Computed values

Ga2Au8Sc [P-1, no. 2]; MACE-MPA-0 (machine-learned potential); atomic volume: 17.9 Å³/atom
ordered In0.75Al0.25As [Fmm2, no. 42]; r2SCAN+rVV10; atomic volume: 26.6 Å³/atom
Bi2ZnO6 [P-31m, no. 162]; SevenNet-0 (machine-learned potential); atomic volume: 13.4 Å³/atom
ordered Sn0.6Si0.2Ge0.2 [Imm2, no. 44]; GFN1-xTB (tight binding); atomic volume: 28.2 Å³/atom
Bi4Zn2Sr2CaBa [Cm, no. 8]; PET-OMat-S+D3(BJ) (machine-learned potential); atomic volume: 32.8 Å³/atom
SnNiCuAg [Ama2, no. 40]; r2SCAN; atomic volume: 15.1 Å³/atom
PtCo2Mo [I-4m2, no. 119]; MACE-MPA-0 (machine-learned potential); atomic volume: 13.1 Å³/atom
AuAg6Zn2 [C2/m]; PET-OMat-S (machine-learned potential); atomic volume: 17.2 Å³/atom
InAlRu2LaB [P4mm, no. 99]; PET-MAD-S 1.6 (machine-learned potential); atomic volume: 17.5 Å³/atom
InFe2Nb [Fm-3m, no. 225]; PET-OMat-S (machine-learned potential); atomic volume: 14.5 Å³/atom
Ga4Mn3 [R-3m, no. 166]; PET-OMat-S (machine-learned potential); atomic volume: 14.8 Å³/atom
Zn6HgCd3S10 [Pm, no. 6]; SevenNet-l3i5 (machine-learned potential); atomic volume: 22.6 Å³/atom
Al3NiLu3Ge2 [P-62m, no. 189]; PET-OMat-S (machine-learned potential); atomic volume: 18.4 Å³/atom
Zn2SnGeAsSb3 [P1]; PET-OMat-S (machine-learned potential); atomic volume: 29.5 Å³/atom
SrHBr2 [Pm, no. 6]; PBEsol; atomic volume: 25.3 Å³/atom
Ti5WCo4 [P4/mmm]; PET-OMat-S (machine-learned potential); atomic volume: 13.8 Å³/atom
HgCd2ZnLa4Si4 [C2, no. 5]; r2SCAN; atomic volume: 24.4 Å³/atom
Ag2Ta [P6/mmm, no. 191]; PBEsol; atomic volume: 16.6 Å³/atom
Cs3GaF6 [R-3]; HSE06; atomic volume: 21.2 Å³/atom; vs measured: Cs3GaF6 (Fm-3m): volume 21.08 Å³/atom (diffraction)
SnAlZn2Ca [F222, no. 22]; r2SCAN; atomic volume: 20.8 Å³/atom
Sn3Ge3Se3STe2 [Cm, no. 8]; PBEsol; atomic volume: 25.2 Å³/atom
Hg4Zn3STe6 [Cm, no. 8]; HSE06; atomic volume: 31.0 Å³/atom
Pt3CoNb4Ge4 [Pm, no. 6]; r2SCAN; atomic volume: 15.5 Å³/atom
PtCaSiGe2 [I4mm, no. 107]; r2SCAN; atomic volume: 19.0 Å³/atom